{"compound": "NiIrV2Si2", "space_group": "R3m", "method": "DFT (PBEsol)", "net magnetization [Bohr magnetons per atom]": 0.2}
{"compound": "ordered Sn0.5Si0.25Ge0.25SSe", "space_group": "C2", "method": "DFT (r2SCAN)", "conduction-band effective mass [m_0]": 0.37}
{"compound": "Ni2CoFeB4", "space_group": "Pmm2", "system": "Pmm2 configuration, 20% heteroatomic pairs", "method": "DFT-LDA", "net magnetization [Bohr magnetons per atom]": 0.2}
{"compound": "chalcopyrite CuGaSe2", "space_group": "I-42d", "system": "+1.2% biaxial strain in the (001) plane", "method": "PBE+D3", "remark": "doubtful: the gap is so narrow that the bands may be crossed or inverted", "calculated lowest direct bandgap [eV]": 0.138, "lab value": "unstrained CuGaSe2 (I-42d): band gap 1.68 eV (bulk)"}
{"compound": "AlGa5P6", "space_group": "C222", "system": "(001) biaxial strain, ε = +1.2%", "method": "DFT (PBEsol)", "static dielectric constant ε_0": 12}
{"compound": "Ga5InN6", "space_group": "Cm", "system": "(001) biaxial strain, ε = +1%", "method": "PET-OMat-S (machine-learned potential)", "V/N [Å3/atom]": 13}
{"compound": "CdZnS2", "space_group": "P3m1", "method": "HSE06@PBE", "calculated lowest direct bandgap [eV]": 2.313}
{"compound": "MgO", "space_group": "Fm-3m", "system": "uniaxially strained by +3% along [111]", "method": "WC", "conduction-band effective mass [m_0]": 0.34}
{"compound": "ZrSi5N8", "space_group": "Pm", "method": "DFT (PBE)", "minimum distance from Si to its nearest neighbors [angstrom]": 1.693, "largest Si–ligand distance in the first coordination shell [angstrom]": 1.830}
{"compound": "TiHfN", "space_group": "Cmmm", "system": "(001) biaxial strain, ε = -1.5%", "method": "DFT (PBEsol)", "cell parameter a [angstrom]": 6.847, "lattice parameter b [angstrom]": 7.376, "c-axis length [angstrom]": 3.146, "theoretical density [g/cm³]": 10.05, "average distance from each atom to its closest neighbor [angstrom]": 2.093, "minimum distance from Hf to its nearest neighbors [angstrom]": 2.150}
{"compound": "AlCuCo2", "space_group": "P3m1", "method": "LAK", "net magnetization [Bohr magnetons per atom]": 0.9}
{"compound": "ordered Zn0.5Cd0.5Ni2O4", "space_group": "F-43m", "system": "in the ferromagnetic phase", "method": "DFT (PBEsol)", "density of states within about 0.4 eV of the Fermi energy [states/eV per atom]": 0.548, "degree of spin polarisation around E_F [%]": 71.52, "maximum spin magnetic moment on a single atom [μB]": 0.724}
{"compound": "ordered AlP0.5Sb0.5", "space_group": "R3m", "system": "+2% biaxial (0001) strain at constant perpendicular cell length", "method": "HSE06@PBE", "calculated bandgap [eV]": 0.9}
{"compound": "Al3Au3Ni2", "space_group": "P4mm", "method": "MACE-MPA-0 (machine-learned potential)", "lowest Γ-point phonon frequency excluding acoustic modes (imaginary reported as negative) [cm⁻¹]": 49.68}
{"compound": "VBiS4", "space_group": "P-6m2", "system": "uniaxially strained by -1.2% along [1-100]", "method": "PBE+D3(BJ)", "net magnetization [Bohr magnetons per atom]": 0.1}
{"compound": "Ru", "space_group": "Fm-3m", "method": "DFT (PBE)", "V/N [Å3/atom]": 14, "lab value": "Ru (P63/mmc): volume 13.55 Å³/atom (diffraction)"}
{"compound": "ScInO3", "space_group": "P3m1", "method": "DFT (PBE)", "V/N [Å3/atom]": 12}
{"compound": "rock-salt BaS", "space_group": "Fm-3m", "method": "DFT (r2SCAN)", "theoretical density [g/cm³]": 4.190, "average distance from each atom to its closest neighbor [angstrom]": 3.226, "cell parameter a [angstrom]": 6.451, "average distance from the S site to its 6 nearest neighbors [angstrom]": 3.226, "lab value": "density 4.3 g/cm³ (cubic, 293 K), a = 6.37 Å (rocksalt, 298 K)"}
{"compound": "ordered WS1.25Se0.75", "space_group": "P3m1", "system": "(0001) biaxial strain, ε = -2%", "method": "GFN1-xTB (tight binding)", "V/N [Å3/atom]": 17}
{"compound": "AgCo2Ti", "space_group": "P4/mmm", "method": "DFT (PBEsol)", "theoretical density [g/cm³]": 8.994, "average distance from each atom to its closest neighbor [angstrom]": 2.575, "cell parameter a [angstrom]": 3.831, "c-axis length [angstrom]": 3.442, "average distance from the Ag site to its 8 nearest neighbors [angstrom]": 2.575}
{"compound": "V3MnLi2O8", "space_group": "R3m", "system": "uniaxially strained by -0.5% along [0001]", "method": "PET-OMat-S (machine-learned potential)", "V/N [Å3/atom]": 11}
{"compound": "NaZn3Al", "space_group": "P6/mmm", "method": "PET-MAD-S 1.6 (machine-learned potential)", "B_0 [GPa]": 57}
{"compound": "ordered Mg0.2Zn0.8O", "space_group": "R3m", "system": "(0001) biaxial strain, ε = +1.5%", "method": "DFT (PBEsol)", "m_h* (harmonic average over directions) [m_0]": 0.576, "energy difference ΔE with respect to the unstrained lattice [meV/atom]": 4.306, "mean in-plane stress σ_∥ (positive = tensile) [GPa]": 3.635}
{"compound": "FeC2N2S2", "space_group": "P-1", "method": "rVV10", "largest C–ligand distance in the first coordination shell [angstrom]": 1.176}